Within vdW-DF-cx+U+SOC, the TmNi2P2 (100) surface (I4/mmm) (slab thickness = 3.8 Å) (remark: doubtful: the run may have ended in a false, metastable or unconverged electronic or spin state) is found to have an average DOS within approximately ±0.2 eV of the Fermi level of 0.507 states/eV per atom, a largest local spin magnetic moment μ_spin of 0.714 μ_B and a maximum absolute local orbital moment of 1.596 μ_B.
Si substituting for Ge in BaNiGe (Pnma) (1 in 8) was studied in SevenNet-0 (machine-learned potential), where its energy of substitution equals 0.17 eV.
A neutral Si-on-Pd antisite (site 1 of 3) in Sr2MgPd4Si3 (P-4m2) (40-atom cell) was studied in r2SCAN+SOC, where its average DOS within approximately ±0.4 eV of the Fermi level equals 0.447 states/eV per atom.
CaAu10Cu2 (P-1) was studied in PBEsol, where its average DOS within approximately ±0.4 eV of the Fermi level equals 0.282 states/eV per atom.
A Te_i[0] center in BaSn2Te3 (Pmc21) (relative to the pure elements, supercell of 24 atoms) was studied in LDA (remark: doubtful: it includes the strain energy of another functional's geometry), where its defect formation enthalpy ΔHf equals 0.42 eV.
A Mn_Cu center in Cu3TaS3Te (R3m) (site fraction 1/12) was studied in HSE06, where its calculated largest spacing between adjacent energy levels near the Fermi level equals 1.111 eV, its calculated energy gap between occupied and unoccupied states equals 1.111 eV, its total spin moment ms of the cell equals 4 μ_B and its largest local spin magnetic moment μ_spin equals 3.942 μ_B.
Within rVV10, HfZrTaTe2Se4 (Cm) is found to have an average volume per atom of 27.0 Å3/atom.
Sr6AsPSb2 (Pmm2) was studied in PBEsol, where its hole conductivity effective mass (directional harmonic mean) equals 0.743 m₀, its highest Γ-point phonon frequency of the simulation cell equals 218.3 cm^-1 and its mixing enthalpy with respect to Pmmn Sr3AsSb and Pmmn Sr3PSb equals 0.968 meV atom⁻¹.
A neutral O vacancy (site 3 of 4) in MgZn2O3 (P-3m1) (48-atom cell) was studied in DD-r2SCANH, where its calculated largest spacing between adjacent energy levels near the Fermi level equals 2.464 eV and its calculated energy gap between occupied and unoccupied states equals 2.464 eV. Measurements on MgZn2O3 (alloy, P63mc) find a band gap of 3.99 eV (film, optical transmission).
Within PBEsol, RhCu5 (R32) is found to have a formation enthalpy of 0.04 eV/atom.
Within RS-DDH, LiSrCrF6 (P312) is found to have a calculated largest spacing between adjacent energy levels near the Fermi level of 8.880 eV, a calculated energy gap between occupied and unoccupied states of 8.880 eV and a largest local spin magnetic moment μ_spin of 2.865 μ_B.
A V_O[0] center (site 2 of 3) in Ta2O5 (Cmcm) (supercell size: 42 atoms, chemical potential limit: O-rich) was studied in BLYP (remark: doubtful: it includes the strain energy of another functional's geometry), where its defect formation enthalpy ΔHf equals 5.73 eV.
the CdZnS2 (110) surface (Pmn21) (slab thickness = 13.7 Å) was studied in PBEsol, where its EA equals 4.23 eV.
A neutral C interstitial in Y8PSe4S3 (R-3m) (32-atom cell) was studied in r²SCAN, where its average DOS within approximately ±0.4 eV of the Fermi level equals 0.353 states/eV per atom.
the Si2C (100) surface (I-4m2) (slab thickness = 9.7 Å) was studied in r²SCAN, where its mean NN distance equals 1.943 Å, its slab thickness between the outermost nuclei equals 9.362 Å and its minimum distance between any two atoms equals 1.813 Å.
Ag5Te2S (C2/c) was studied in PET-OMAD-S (machine-learned potential), where its Debye temperature (elastic) equals 128.0 K.
the MgTlO6I (11-20) surface (P312) (slab thickness = 5.2 Å) was studied in optPBE-vdW, where its EA equals 5.97 eV.
Within SCAN, the β-OsP4 (001) surface (slab thickness = 18.7 Å) is found to have an EA of 4.70 eV.
Within HSE06, the Ta4InSe4S4 (001) surface (F-43m) (slab thickness = 15.6 Å) is found to have an average DOS within approximately ±0.2 eV of the Fermi level of 0.259 states/eV per atom.
An atomically thin sheet of InSb3S6 (P21/m) (1 ML) was studied in r2SCAN+D3(BJ), where its EA equals 4.55 eV.
The (010) surface of RbInP (C2/m) (8.3 Å film) was studied in r2SCAN+rVV10+SOC, where its EA equals 2.00 eV.
ZrTa2Ge6 (C222) was studied in optB86b-vdW, where its average DOS within approximately ±0.4 eV of the Fermi level equals 0.285 states/eV per atom.
Within r2SCAN+SOC, Ba2SrIn (P4/mmm) (remark: doubtful: it includes the strain energy of another functional's geometry) is found to have a formation enthalpy of -0.30 eV/atom.
Within PBEsol, As substituting for Sb in Hf3Sb (P1) (1 in 8) is found to have an average DOS within approximately ±0.4 eV of the Fermi level of 0.703 states/eV per atom.
Within r²SCAN, the Ti5WRu6 (001) surface (Immm) (slab thickness = 12.9 Å) is found to have a calculated band gap Eg of 0.00 eV.
A V_Mn[0] center in Cu2MnGaSe4 (I-42m) (relative to the pure elements, supercell of 32 atoms) was studied in PBEsol, where its defect formation enthalpy ΔHf equals 1.62 eV.
Rb3Na6Sb2AsO12 (I222) was studied in MACE-MPA-0 (machine-learned potential), where its average volume per atom equals 17.5 Å3/atom.
Within HISS, the Sr2Pd (100) surface (I4/mcm) (slab thickness = 3.7 Å) is found to have a calculated band gap Eg of 0.00 eV.
Within HSEsol, a sheet of InCl3 is found to have an EA of 3.64 eV.
Within HISS, GaAl2As3 (P63mc) is found to have a calculated largest spacing between adjacent energy levels near the Fermi level of 2.172 eV and a calculated energy gap between occupied and unoccupied states of 2.172 eV.
Within LDA, an atomically thin sheet of TiMo4S8Se2 (remark: doubtful) is found to have an IP of 5.96 eV.
Pb5HgTe6 (C2/m) was studied in PET-MAD-S 1.6 (machine-learned potential), where its incompressibility equals 38 GPa.